Computed values

HfCoNiSi2 (I-4m2), (100) surface, 3.7 Å film by DFT-PBE => surface energy 2.1 J/m2
NaNCO (R3m, #160), (11-20) surface, 6.9 Å film by LAK => calculated smallest direct gap 5.143 eV
NiFe, film, in (001) orientation,, about 9 Å thick ({110} on the underlying cubic axes) by DFT-r2SCAN => density of states within about 0.2 eV of the Fermi level 0.801 states/eV per atom, spin polarisation near the Fermi level -62.03 %, largest spin moment on one atom 3.188 μB
Al2AsBi (P3m1, #156), (11-20) surface, 4.2 Å film by DFT-HSE06 => calculated smallest direct gap 2.219 eV
AgB (P63/mmc, #194) by LAK => density of states within about 0.4 eV of the Fermi level 0.190 states/eV per atom
CsKAgGaF6 (F-43m, #216) by PBE0@PBE => calculated band gap 5.3 eV
trigonal LiNbO3 by DFT-PBEsol => volume 11 Å³/atom; vs measured: volume 10.55 Å³/atom (diffraction)
NaCl-type SnSe, neutral O(i), 32-atom cell, from the pure elements by SCAN (remark: doubtful: it includes the strain energy of another functional's geometry) => formation energy -1.2 eV
SnSi2 (I4/mmm, #139), (110) surface, 7.1 Å film by SCAN => work function 3.9 eV
Pt2GeSi (Pmma) by DFT-PBE => volume 16 Å³/atom
rock-salt TlBr, (110) surface, 4.6 Å film by HSE06@PBE => ionization energy 6.3 eV
CdS (R3m, #160), neutral Va(S), under -0.75% of biaxial strain in the (111) plane, 32-atom cell by DFT-PBEsol => mean outward shift of the defect site's first shell of neighbours -0.309 Å, largest shift of a host atom 0.568 Å
tetragonal rutile SnO2 by DFT-HSE06 => calculated band gap 2.4 eV; vs measured: band gap 3.6 eV (bulk)
Ca3AsPO8 (R3m, #160) by DFT-PBEsol => mean electron effective mass 0.51 m_e
CoCuAl (F-43m, #216), (110) surface, 5.8 Å film by PET-OMat-S (machine-learned potential) => surface energy 1.3 J/m2
In6SbAs4P (Cm) by GFN1-xTB (tight binding) => bulk modulus 47 GPa
WMoSeTe3 (P3m1, #156), Nb(W), 1 in 4 by PET-OMat-S (machine-learned potential) (remark: doubtful: it includes the strain energy of another functional's geometry) => substitution energy -1.1 eV
InGaSe2 (P3m1, #156) by PBE0@PBE => calculated band gap 1.8 eV
ZrTiSi4 (Pm, #6) by DFT-r2SCAN => lattice constant a 3.606 Å, lattice constant b 3.611 Å, lattice constant c 7.366 Å, density 4.490 g/cm³, mean distance to the nearest neighbour 2.530 Å, mean distance from Zr to its 10 nearest neighbours 2.807 Å
InGaS2, neutral In vacancy in a sheet, 36-atom cell by DFT-HSE06 => calculated widest gap near the Fermi level 1.906 eV, net spin moment of the cell 1 μB, largest spin moment on one atom 0.267 μB
Al3GaO6 (R3), Cd substituting for Ga, 1 in 4 by RPBE (remark: doubtful: it includes the strain energy of another functional's geometry) => substitution energy 4.3 eV
BiSbTe3 (P2/m, #10), isolated sheet, 2 layers by PBEsol+D3(BJ) => hole mass (harmonic mean over directions) 0.190 m_e
InGaZnO4 (R3m, #160), Al(Zn), 1 in 7 by DFT-PBE => calculated widest gap near the Fermi level 1.208 eV, calculated gap between filled and empty levels 0.000 eV; vs measured: undoped InGaZnO4 (phase not stated): band gap 3.4 eV
SnO (Pmn21, #31), neutral Va(Sn), under +2.4% of biaxial strain in the (010) plane, 32-atom cell, Sn-rich by DFT (LDA) (remark: doubtful: it includes the strain energy of another functional's geometry) => formation energy 3.5 eV